Calculated properties

We ran DFT-LDA on AlRuBi₂O₆ (I4/m, no. 87) and found that its density is 9.603 g/cm³, its mean distance to the nearest neighbour is 2.002 Å, its lattice constant a is 5.341 Å, its lattice constant c is 7.784 Å and its mean distance from the Ru site to its 6 nearest neighbours is 2.002 Å. We ran DFT (r2SCAN) on Hg6SeSTe4 (C222) and found that its density is 7.678 g/cm³, its mean distance to the nearest neighbour is 2.732 Å, its lattice constant a is 6.426 Å, its lattice constant b is 19.11 Å, its lattice constant c is 6.428 Å and its mean distance from the Hg site to its 4 nearest neighbours is 2.777 Å. When NiAl₂Rh (P3m1, no. 156) is calculated with DFT (PBE), the density is 6.420 g/cm³, the mean distance to the nearest neighbour is 2.463 Å, the lattice constant a is 2.814 Å, the lattice constant c is 8.129 Å and the mean distance from the Al site to its 12 nearest neighbours is 2.730 Å. We ran DFT (PBEsol) on ZnCdO₂ (P3m1, no. 156) and found that its density is 6.241 g/cm³, its mean distance to the nearest neighbour is 2.048 Å, its lattice constant a is 3.386 Å, its lattice constant c is 16.87 Å and its mean distance from the Cd site to its 4 nearest neighbours is 2.167 Å. We ran DFT (PBE) on ZrHfPb₂S₆ (Pmm2, no. 25) and found that its density is 5.526 g/cm³, its mean distance to the nearest neighbour is 2.524 Å, its lattice constant a is 4.930 Å, its lattice constant b is 9.865 Å, its lattice constant c is 5.415 Å and its mean distance from the Zr site to its 5 nearest neighbours is 2.507 Å. We ran rev-vdW-DF2 on NiP₂GeSe₆ (C2, no. 5) and found that its density is 4.785 g/cm³, its mean distance to the nearest neighbour is 2.325 Å, its lattice constant a is 6.348 Å, its lattice constant b is 11.03 Å, its lattice constant c is 6.911 Å and its β of the conventional cell is 107.0 °. In experiments on LuInO3 (P63cm), the density is 8.3 g/cm³. We ran DFT (PBE) on LuInO₃ (P3m1, no. 156) and found that its density is 8.781 g/cm³, its mean distance to the nearest neighbour is 2.199 Å, its lattice constant a is 3.513 Å, its lattice constant c is 5.977 Å and its mean distance from the In site to its 7 nearest neighbours is 2.336 Å. Experiment gives Sc3BIn (Pm-3m) a = 4.56 Å (diffraction). When antiperovskite Sc₃BIn is calculated with DFT (PBE), the density is 4.197 g/cm³, the mean distance to the nearest neighbour is 2.538 Å, the lattice constant a is 4.688 Å and the mean distance from the In site to its 12 nearest neighbours is 3.315 Å. When VTiPb₂S₆ (Pmm2, no. 25) is calculated with DFT-LDA, the density is 5.530 g/cm³, the mean distance to the nearest neighbour is 2.341 Å, the lattice constant a is 4.621 Å, the lattice constant b is 9.171 Å, the lattice constant c is 4.999 Å and the mean distance from the S site to its 2 nearest neighbours is 2.415 Å. We ran DFT (PBE) on 2H delafossite copper indium oxide and found that its density is 6.138 g/cm³, its mean distance to the nearest neighbour is 1.938 Å, its lattice constant a is 3.360 Å, its lattice constant c is 11.64 Å and its mean distance from the In site to its 6 nearest neighbours is 2.213 Å. We ran DFT (PBE) on ZnMgCl₄ (Cmmm, no. 65) and found that its density is 2.874 g/cm³, its mean distance to the nearest neighbour is 2.457 Å, its lattice constant a is 8.530 Å, its lattice constant b is 8.586 Å, its lattice constant c is 3.652 Å and its mean distance from the Cl site to its 3 nearest neighbours is 2.516 Å. As measured, YNbO4 (C2/c) has a density of 5.52 g/cm³. When yttrium niobate (P2₁/c, no. 14) is calculated with DFT (PBEsol), the density is 5.253 g/cm³, the mean distance to the nearest neighbour is 2.004 Å, the lattice constant a is 5.810 Å, the lattice constant b is 4.955 Å, the lattice constant c is 5.764 Å and the β of the conventional cell is 110.5 °.